{"formula": "Zr4N5Te", "sg": "P-3m1", "xc": "r2SCAN meta-GGA", "magnetic moment [μ_B/atom]": 0.0}
{"formula": "PbPr2PdO7", "sg": "Imma", "xc": "r2SCAN meta-GGA", "formation enthalpy [eV per atom]": -2.1}
{"formula": "TeSe3O", "sg": "P1", "xc": "r2SCAN+D4", "magnetic moment [μ_B/atom]": 0.0}
{"formula": "LaB₅C₃NH₃", "sg": "Cm", "xc": "HSE06 hybrid DFT", "magnetic moment [μ_B/atom]": 0.0}
{"formula": "O₃₂Sn₇Sr₁₆Te", "sg": "P2/m", "case": "(1 0 0) slab", "xc": "r2SCAN meta-GGA", "surface energy γ [J m-2]": 0.9}
{"formula": "CNV₆", "sg": "P4₂nm", "xc": "r2SCAN meta-GGA", "calculated density [g/cc]": 5.95, "cohesive energy [eV per atom]": 5.60, "total DOS at the Fermi energy [per eV per atom]": 0.933}
{"formula": "As₂FeNaO₇", "sg": "P-1", "xc": "r2SCAN+U", "formation enthalpy [eV per atom]": -1.6}
{"formula": "CaGe₃La", "sg": "Fmmm", "case": "(0 2 1) slab", "xc": "r2SCAN meta-GGA", "workfunction [eV]": 3.5}
{"formula": "(C₁₆H₁₇ONTe)(C₁₆H₁₇O₂N)", "sg": "P1", "case": "(1 0 0) slab", "xc": "r2SCAN+D4", "surface energy γ [J m-2]": 0.1}
{"formula": "AsCsMg", "sg": "P4/nmm", "case": "(0 0 1) slab", "xc": "r2SCAN+rVV10", "surface energy γ [J m-2]": 0.2}
{"formula": "DyGaO₃", "sg": "Fddd", "xc": "a learned potential, on slabs that it relaxed and DFT didn't", "area-weighted surface energy of the Wulff shape (MLIP-relaxed slabs, no DFT relaxation) [J m-2]": 1.58, "Wulff area fraction of the main facet family from slabs relaxed with a machine-learning potential but not with DFT [%]": 16, "Wulff shape flatness (MLIP-relaxed slabs, no DFT relaxation)": 1.09, "elongation of the equilibrium crystal shape from slabs relaxed with a machine-learned potential rather than DFT": 1.01, "Wulff shape sphericity (MLIP-relaxed slabs, no DFT relaxation)": 0.97}
{"formula": "Ag₄O₁₃Ru₄", "sg": "R-3m", "xc": "r2SCAN meta-GGA", "volume per atom [A^3/atom]": 12}
{"formula": "HfN₃Sm₂", "sg": "P2₁/m", "case": "(1 0 1) slab", "xc": "r2SCAN meta-GGA", "remark": "on (101), N next to Hf, H to Hf, N and Sm, at a higher saddle than the lowest, with the bond at 1.31 Å", "r2SCAN transition-state energy for NH₃ dissociation [eV]": -0.22}
{"formula": "Cs₃NbTe₄", "sg": "Pnma", "xc": "HSE06 hybrid DFT", "formation enthalpy [eV per atom]": -1.0}
{"formula": "AlCuS₆Zn₄", "sg": "C222", "xc": "HSE06 hybrid DFT", "magnetic moment [μ_B/atom]": 0.0}
{"formula": "Cd₂₀Li₃SbSe₂₄", "sg": "R3", "xc": "r2SCAN+rVV10", "formation enthalpy [eV per atom]": -0.7}
{"formula": "Cu₂Ge₃La₆Ni", "sg": "P2₁/m", "xc": "r2SCAN meta-GGA", "bulk modulus K [GPa]": 54}
{"formula": "O₄ScV", "sg": "C2/m", "xc": "r2SCAN meta-GGA", "calculated density [g/cc]": 3.34, "energy relative to competing phases [meV per atom]": 20, "cohesive energy [eV per atom]": 6.46, "experiment": "O4ScV (I41/amd): density 3600 kg/m³"}
{"formula": "In₁₃N₈", "sg": "R3m", "xc": "r2SCAN+rVV10", "formation enthalpy [eV per atom]": -0.1}
{"formula": "Pm2SiO4Se", "sg": "Pbcm", "xc": "r2SCAN meta-GGA", "formation enthalpy [eV per atom]": -3.3}
{"formula": "Ba₃O₄Zn", "sg": "Pmc2₁", "case": "(1 2 0) slab", "xc": "r2SCAN meta-GGA", "surface energy γ [J m-2]": 0.6}
{"formula": "NbS₃Zr", "sg": "P2₁/m", "xc": "r2SCAN meta-GGA", "formation enthalpy [eV per atom]": -1.6}
{"formula": "As₂S₉", "sg": "R32", "case": "gap: G0W0", "xc": "the Bethe-Salpeter equation (on r2SCAN's bands, from G0W0's gap)", "theoretical optical gap (first bright exciton, based on the G₀W₀ band gap) [eV]": 3.10}
{"formula": "CaRh₃Zn₂", "sg": "P6/mmm", "xc": "GGA-PBEsol", "volume per atom [A^3/atom]": 17}
{"formula": "(NH₄)₂Cd(NH₃)₂(C₂O₄)Cl₂", "sg": "P-1", "xc": "r2SCAN+rVV10", "theoretical Eg [eV]": 3.8}
{"formula": "CoIr₂", "sg": "P-3m1", "case": "(01-12) slab, slab: large", "xc": "r2SCAN meta-GGA", "energy of adsorption of H₂O (r²SCAN meta-GGA) [eV]": -0.46, "energy of adsorption of NH₃ (r²SCAN meta-GGA) [eV]": -1.07, "r2SCAN adsorption energy difference (H₂O minus NH₃) [eV]": 0.61}
{"formula": "AsCuGeS", "sg": "R3m", "case": "(0001) slab", "xc": "r2SCAN meta-GGA", "surface energy γ [J m-2]": 0.3}
{"formula": "O₁₁Ta₂Te₂", "sg": "C2/c", "xc": "r2SCANh", "formation enthalpy [eV per atom]": -1.9}
{"formula": "BaSb2Te4", "sg": "Pnma", "case": "(101) surface", "xc": "r2SCAN+rVV10", "surface energy γ [J m-2]": 0.5}
{"formula": "PbSn9O20", "sg": "Cmmm", "xc": "r2SCAN+rVV10", "magnetic moment [μ_B/atom]": 0.0}
{"formula": "In₂O₃", "sg": "R-3", "xc": "r2SCAN meta-GGA", "bulk modulus K [GPa]": 166, "experiment": "In2O3 (Ia-3): bulk modulus 184 GPa (powder, synchrotron XRD in diamond anvil cell at room temperature)"}
{"formula": "Cu₃RbSe₂", "sg": "P-3m1", "xc": "HSE06 hybrid DFT", "theoretical smallest valence-to-conduction band separation at the same k-point [eV]": 2.60}